{"compound": "C12H8N4S2", "space_group": "P21/c", "method": "G0W0 with the Bethe-Salpeter equation (from r²SCAN)", "remark": "estimated for the indirect exciton, with the direct one at 1.52 eV", "calculated optical gap by G0W0 and the Bethe-Salpeter equation [eV]": 1.34}
{"compound": "triclinic C₁₄H₆N₆Se", "space_group": "#2", "method": "G0W0 with the Bethe-Salpeter equation (from r²SCAN)", "calculated optical gap by G0W0 and the Bethe-Salpeter equation [eV]": 1.12, "energy of the lowest direct exciton by G0W0 and the Bethe-Salpeter equation [eV]": 1.16, "calculated binding energy of the exciton that the optical gap counts [eV]": 0.56}
{"compound": "triclinic Mg₃Li₅GeN₅", "space_group": "#1", "method": "G0W0 with the Wannier-Mott model (from r²SCAN)", "remark": "with the binding by the Wannier-Mott model", "calculated optical gap by G0W0 and the Bethe-Salpeter equation [eV]": 3.96}
{"compound": "beta-quartz silicon(IV) oxide", "method": "G0W0 with the Bethe-Salpeter equation (from r²SCAN)", "remark": "estimated for the indirect exciton, with the direct one at 8.55 eV", "calculated optical gap by G0W0 and the Bethe-Salpeter equation [eV]": 8.35, "experiment": "SiO2 (quartz, P3121): band gap = 9.0 eV (approximate)"}
{"compound": "monoclinic Ac₂NI₃", "space_group": "#12", "method": "G0W0 with the Bethe-Salpeter equation (from r²SCAN)", "remark": "estimated for the indirect exciton, with the direct one at 2.10 eV", "calculated optical gap by G0W0 and the Bethe-Salpeter equation [eV]": 1.75}
{"compound": "monoclinic C₆ON₄Se₄", "space_group": "#8", "method": "G0W0 with the Bethe-Salpeter equation (from r²SCAN)", "remark": "estimated for the indirect exciton, with the direct one at 1.34 eV", "calculated optical gap by G0W0 and the Bethe-Salpeter equation [eV]": 1.24}
{"compound": "orthorhombic ScLiGeS₄", "space_group": "#62", "method": "G0W0 with the Bethe-Salpeter equation (from r²SCAN)", "remark": "estimated for the indirect exciton, with the direct one at 2.75 eV", "calculated optical gap by G0W0 and the Bethe-Salpeter equation [eV]": 2.59}
{"compound": "LiBe4In4Al5Si6N20", "space_group": "Pc", "method": "G0W0 with the Bethe-Salpeter equation (from r²SCAN)", "remark": "estimated for the indirect exciton, with the direct one at 4.88 eV", "calculated optical gap by G0W0 and the Bethe-Salpeter equation [eV]": 4.74}
{"compound": "orthorhombic MoScO₄F", "space_group": "#62", "method": "G0W0 with the Bethe-Salpeter equation (from r²SCAN)", "calculated optical gap by G0W0 and the Bethe-Salpeter equation [eV]": 4.73, "energy of the lowest direct exciton by G0W0 and the Bethe-Salpeter equation [eV]": 4.73, "calculated binding energy of the exciton that the optical gap counts [eV]": 1.91}
{"compound": "tetragonal ordered Mg₀.₅Cd₀.₅Se", "space_group": "#122", "method": "G0W0 with the Wannier-Mott model (from r²SCAN)", "remark": "with the binding by the Wannier-Mott model", "calculated optical gap by G0W0 and the Bethe-Salpeter equation [eV]": 3.02}
{"compound": "perfluoromethane phase II", "method": "G0W0 with the Bethe-Salpeter equation (from r²SCAN)", "calculated optical gap by G0W0 and the Bethe-Salpeter equation [eV]": 12.29, "energy of the lowest direct exciton by G0W0 and the Bethe-Salpeter equation [eV]": 12.36, "calculated binding energy of the exciton that the optical gap counts [eV]": 3.15}
{"compound": "rhombohedral NbScMg₂O₆", "space_group": "#146", "method": "G0W0 with the Bethe-Salpeter equation (from r²SCAN)", "remark": "estimated for the indirect exciton, with the direct one at 5.00 eV", "calculated optical gap by G0W0 and the Bethe-Salpeter equation [eV]": 4.87}
{"compound": "orthorhombic Ba₂GeS₄", "space_group": "#62", "method": "G0W0 with the Bethe-Salpeter equation (from r²SCAN)", "calculated optical gap by G0W0 and the Bethe-Salpeter equation [eV]": 3.74, "energy of the lowest direct exciton by G0W0 and the Bethe-Salpeter equation [eV]": 3.74, "calculated binding energy of the exciton that the optical gap counts [eV]": 0.32}
{"compound": "tetragonal ordered Hf₀.₅Zr₀.₅O₂", "space_group": "#115", "method": "G0W0 with the Bethe-Salpeter equation (from r²SCAN)", "remark": "estimated for the indirect exciton, with the direct one at 5.99 eV", "calculated optical gap by G0W0 and the Bethe-Salpeter equation [eV]": 5.91}
{"compound": "rhombohedral barium orthovanadate", "space_group": "#166", "method": "G0W0 with the Bethe-Salpeter equation (from r²SCAN)", "remark": "estimated for the indirect exciton, with the direct one at 4.22 eV", "calculated optical gap by G0W0 and the Bethe-Salpeter equation [eV]": 4.03, "experiment": "band gap = 3.8 eV (powder, diffuse reflectance)"}
{"compound": "orthorhombic potassium vanadium trioxide", "space_group": "#57", "method": "G0W0 with the Bethe-Salpeter equation (from r²SCAN)", "calculated optical gap by G0W0 and the Bethe-Salpeter equation [eV]": 3.46, "energy of the lowest direct exciton by G0W0 and the Bethe-Salpeter equation [eV]": 3.46, "calculated binding energy of the exciton that the optical gap counts [eV]": 2.09, "experiment": "band gap = 3.1 eV (powder, 295 K, diffuse reflectance)"}
{"compound": "Be2AlPN4", "space_group": "Pmn21", "method": "G0W0 with the Bethe-Salpeter equation (from r²SCAN)", "remark": "estimated for the indirect exciton, with the direct one at 7.16 eV", "calculated optical gap by G0W0 and the Bethe-Salpeter equation [eV]": 7.02}
{"compound": "tetragonal NbBaRbO₄", "space_group": "#129", "method": "G0W0 with the Bethe-Salpeter equation (from r²SCAN)", "remark": "estimated for the indirect exciton, with the direct one at 3.04 eV", "calculated optical gap by G0W0 and the Bethe-Salpeter equation [eV]": 2.82}
{"compound": "ilmenite-type magnesium metasilicate", "method": "G0W0 with the Bethe-Salpeter equation (from r²SCAN)", "remark": "estimated for the indirect exciton, with the direct one at 9.24 eV", "calculated optical gap by G0W0 and the Bethe-Salpeter equation [eV]": 9.13, "experiment": "MgSiO3 (enstatite, Pbca): band gap = 8.8 eV (300 K, normal-incidence specular reflectance)"}
{"compound": "Mg2Si3(BF4)4F12", "space_group": "P3", "method": "G0W0 with the Bethe-Salpeter equation (from r²SCAN)", "calculated optical gap by G0W0 and the Bethe-Salpeter equation [eV]": 11.33, "energy of the lowest direct exciton by G0W0 and the Bethe-Salpeter equation [eV]": 11.33, "calculated binding energy of the exciton that the optical gap counts [eV]": 2.47}
{"compound": "orthorhombic PdBa₂O₃", "space_group": "#71", "method": "G0W0 with the Bethe-Salpeter equation (from r²SCAN)", "remark": "estimated for the indirect exciton, with the direct one at 1.79 eV", "calculated optical gap by G0W0 and the Bethe-Salpeter equation [eV]": 1.30}
{"compound": "orthorhombic NbSnO₃F", "space_group": "#33", "method": "G0W0 with the Bethe-Salpeter equation (from r²SCAN)", "remark": "estimated for the indirect exciton, with the direct one at 4.27 eV", "calculated optical gap by G0W0 and the Bethe-Salpeter equation [eV]": 4.14}
{"compound": "triclinic Ba₃Si₂B₆O₁₆", "space_group": "#2", "method": "G0W0 with the Bethe-Salpeter equation (from r²SCAN)", "calculated optical gap by G0W0 and the Bethe-Salpeter equation [eV]": 7.14, "energy of the lowest direct exciton by G0W0 and the Bethe-Salpeter equation [eV]": 7.23, "calculated binding energy of the exciton that the optical gap counts [eV]": 1.54}
{"compound": "tetragonal PdBa₂TeO₆", "space_group": "#87", "method": "G0W0 with the Bethe-Salpeter equation (from r²SCAN)", "remark": "estimated for the indirect exciton, with the direct one at 1.48 eV", "calculated optical gap by G0W0 and the Bethe-Salpeter equation [eV]": 1.33}